With rVV10, we obtain for bütschliite K2Ca(CO3)2 a second-order elastic constant C33 of 57.1 GPa, a second-order elastic constant C44 of 12.8 GPa and a second-order elastic constant C66 of 43.6 GPa. Calculations on wurtzite cadmium sulphide with PBEsol yield a second-order elastic constant C33 of 94.4 GPa, a second-order elastic constant C44 of 15.1 GPa and a second-order elastic constant C66 of 16.7 GPa. Measurements on it find a C33 of 94.4 GPa, a C44 of 15 GPa and a C66 of 16.3 GPa. With BLYP, we obtain for NaMgF3 (Pnma) a second-order elastic constant C33 of 116 GPa, a second-order elastic constant C44 of 37.9 GPa and a second-order elastic constant C66 of 40.7 GPa. With vdW-DF2, we obtain for ErVO4 (I41/amd) a second-order elastic constant C33 of 280 GPa, a second-order elastic constant C44 of 45.1 GPa and a second-order elastic constant C66 of 20.8 GPa. Measurements on ErVO4 (I41/amd) find a C33 of 313 GPa (Brillouin scattering), a C44 of 50.1 GPa (Brillouin scattering) and a C66 of 17.7 GPa (Brillouin scattering). Calculations on rock-salt rubidium bromide with MS2 yield a second-order elastic constant C33 of 33.2 GPa, a second-order elastic constant C44 of 4.1 GPa and a second-order elastic constant C66 of 4.1 GPa. When RbBr (Fm-3m) is measured, the C44 is 3.85 GPa (rock salt, single crystal). With PBE0, we obtain for HfGeO4 (I41/a) a second-order elastic constant C33 of 342 GPa, a second-order elastic constant C44 of 85.2 GPa and a second-order elastic constant C66 of 117 GPa. Calculations on ErPdSb (F-43m) with r²SCAN+rVV10 yield a second-order elastic constant C33 of 166 GPa, a second-order elastic constant C44 of 55.6 GPa and a second-order elastic constant C66 of 55.6 GPa. With B3LYP, we obtain for hexagonal beryllium (No. 194) a second-order elastic constant C33 of 385 GPa, a second-order elastic constant C44 of 179 GPa and a second-order elastic constant C66 of 143 GPa. When it is measured, the C33 is 336.4 GPa (hcp, single crystal, 298 K), the C44 is 162.5 GPa (hcp, single crystal) and the C66 is 132.8 GPa (hcp, 300 K). With BLYP, we obtain for cubic potassium tetracyanomercurate (No. 227) a second-order elastic constant C33 of 19.3 GPa, a second-order elastic constant C44 of 3.1 GPa and a second-order elastic constant C66 of 3.1 GPa. With AM05, we obtain for zinc-blende BP (F-43m) a second-order elastic constant C33 of 346 GPa, a second-order elastic constant C44 of 189 GPa and a second-order elastic constant C66 of 189 GPa. In the lab, it shows a C44 of 190 GPa (single crystal, picosecond interferometry at room temperature). Calculations on orthorhombic aluminum tungstate with MS2 yield a second-order elastic constant C33 of 133 GPa, a second-order elastic constant C44 of 52.2 GPa and a second-order elastic constant C66 of 33.1 GPa. With r²SCAN+D4, we obtain for rock-salt SnTe (Fm-3m) a second-order elastic constant C33 of 133 GPa, a second-order elastic constant C44 of 18.3 GPa and a second-order elastic constant C66 of 18.3 GPa. Measurements on SnTe (Fm-3m) find a C44 of 11.72 GPa (298 K).